Simulation summary

With revPBE+D3(BJ), we obtain for ordered LiBr₀.₅Cl₀.₅ (space group R3̄m) ((2+2) SL) a volume of 17.5 Å³ per atom.
When YAuGe (P63mc) is measured, the volume is 20.52 Å³/atom (diffraction). Calculations on YAuGe (space group P6₃mc) with PBE yield a volume of 21.2 Å³ per atom.
Measurements on AlSb (F-43m) find a volume of 28.86 Å³/atom (diffraction). With PET-OMAD-S+D3(BJ) (machine-learned potential), we obtain for cubic aluminum antimonide a volume of 28.2 Å³ per atom.
Calculations on zinc-blende gallium antimonide with r²SCAN yield a volume of 28.8 Å³ per atom.
As measured, BaAgBi (P63/mmc) has a volume of 32.39 Å³/atom (diffraction). Calculations on BaAgBi (space group P6₃/mmc) with PBE yield a volume of 34.3 Å³ per atom.
With r2SCAN+rVV10, we obtain for HfSeS (space group P3m1) ((1+1) SL) a volume of 23.7 Å³ per atom.
With PBE, we obtain for AlGaN2 (space group Pmm2) (3 + 3 superlattice) a volume of 11.2 Å³ per atom.
With PBEsol, we obtain for Mn₂NiCuSb₂ (space group P4̄m2) a volume of 17.2 Å³ per atom.
With optB88-vdW, we obtain for LaPd₂GaSb (space group Pma2) ((2+2) SL) a volume of 22.1 Å³ per atom.
With LDA, we obtain for HfSTe (space group P3m1) a volume of 24.1 Å³ per atom.
With MACE-MPA-0 (machine-learned potential), we obtain for HfZrTi2O8 (space group P2) (1 + 1 superlattice) a volume of 11.6 Å³ per atom.
With SevenNet-0 (machine-learned potential), we obtain for Sn2GeSi (space group P-4m2) a volume of 28.7 Å³ per atom.